Q: What does DFT (r2SCAN) give for CaZnTa2N2O4 (I-42m)?
A: The mean atomic volume is 11.8 Å³ per atom.

Q: What does DFT (r2SCAN) give for Ga7N3Sb4 (R3)?
A: The mean atomic volume is 19.6 Å³ per atom.

Task: estimate the MACE-MPA-0 (machine-learned potential) result for Hf7ZrC2N2 (C2).
Answer: mean atomic volume 16.0 Å³ per atom

Task: estimate the PET-OMat-S (machine-learned potential) result for Sc4BiTe3 (Pmm2).
Answer: mean atomic volume 26.5 Å³ per atom

Task: estimate the DFT (r2SCAN) result for HfZr4Zn5 (P4/mmm).
Answer: mean atomic volume 18.2 Å³ per atom

Q: What does BEEF-vdW give for Al2In4N4SbP (Cm)?
A: The mean atomic volume is 18.4 Å³ per atom.

Q: What does SevenNet-0 (machine-learned potential) give for CuAl5 (P4/mmm)?
A: The mean atomic volume is 15.5 Å³ per atom.

Task: estimate the rev-vdW-DF2 result for SiGe2Sb3Te9 (Cm).
Answer: mean atomic volume 29.8 Å³ per atom

Q: What does DFT (PBEsol) give for NaSO2Br (P21/m)?
A: The mean atomic volume is 20.9 Å³ per atom.

Task: estimate the DFT (PBEsol) result for Li3Nb2VCo3Al3 (Cc).
Answer: mean atomic volume 12.8 Å³ per atom

Q: What does r²SCAN+SOC give for Sn6CuAg5 (R-3)?
A: The mean atomic volume is 22.4 Å³ per atom.

Task: estimate the DFT (PBEsol) result for V2FePt5 (Cmmm) (remark: doubtful).
Answer: mean atomic volume 14.0 Å³ per atom

Q: What does hybrid DFT (HSE06) give for AuInSe2 (Fmm2)?
A: The mean atomic volume is 29.7 Å³ per atom.

Q: What does PET-OMAD-S (machine-learned potential) give for Al4NAsBiSb (Pm)?
A: The mean atomic volume is 23.7 Å³ per atom.

Q: What does DFT (r2SCAN) give for Rb2LiCrI6 (P-3m1)?
A: The mean atomic volume is 39.4 Å³ per atom.

Q: What does DFT (PBEsol) give for TiFe2Al5 (I4/mmm) (remark: doubtful: it relaxed to a cell whose proportions differ from the given one's by over 8%)?
A: The mean atomic volume is 13.7 Å³ per atom.

Task: estimate the DFT (r2SCAN) result for CuAlSTe (Cc).
Answer: mean atomic volume 22.5 Å³ per atom

Task: estimate the hybrid DFT (HSE06) result for Rb5AuO2Te (P4/mmm).
Answer: mean atomic volume 34.3 Å³ per atom

Task: estimate the DFT (PBEsol) result for HfTa3Si2 (Fmm2).
Answer: mean atomic volume 16.3 Å³ per atom

Q: What does DFT (r2SCAN) give for ordered Ba0.5Sr0.5O (P-6m2)?
A: The mean atomic volume is 18.7 Å³ per atom.

Q: What does DFT (PBEsol) give for Sc3RuGa2Al3 (P-62m)?
A: The mean atomic volume is 17.3 Å³ per atom.

Q: What does MACE-MPA-0 (machine-learned potential) give for Cu2TiSeTe2 (Cmc21)?
A: The mean atomic volume is 21.6 Å³ per atom.

Q: What does MACE-MPA-0 (machine-learned potential) give for MnCo2Ni2Pt3 (Cm)?
A: The mean atomic volume is 13.2 Å³ per atom.

Task: estimate the SevenNet-l3i5 (machine-learned potential) result for Ba4SO3 (Cmce).
Answer: mean atomic volume 24.8 Å³ per atom

Task: estimate the PET-OMat-S (machine-learned potential) result for Ba5AgZn4 (P4/mmm).
Answer: mean atomic volume 35.1 Å³ per atom

In the lab, Li3VO4 (Pmn21) shows a volume of 10.65 Å³/atom (diffraction).
Q: What does SevenNet-l3i5 (machine-learned potential) give for Li3VO4 (trilithium vanadate) (P2/c)?
A: The mean atomic volume is 8.8 Å³ per atom.

Task: estimate the rev-vdW-DF2 result for P2Se3 (P21/c) (remark: doubtful: it relaxed to a cell whose proportions differ from the given one's by over 8%).
Answer: mean atomic volume 24.3 Å³ per atom

Q: What does DFT (PBEsol) give for TiWNi2Si2 (P21/m)?
A: The mean atomic volume is 12.6 Å³ per atom.

Q: What does PET-OMAD-S (machine-learned potential) give for Zr3TaC2N2 (R-3m)?
A: The mean atomic volume is 11.8 Å³ per atom.

Q: What does DFT (PBEsol) give for Li4Ba4Bi3Sb (I4mm)?
A: The mean atomic volume is 31.0 Å³ per atom.

Task: estimate the DFT (r2SCAN) result for In3Au2P5 (C2/m).
Answer: mean atomic volume 19.4 Å³ per atom

Task: estimate the Stillinger-Weber (force field) result for ordered CdSe0.6Te0.4 (I-4m2).
Answer: mean atomic volume 30.1 Å³ per atom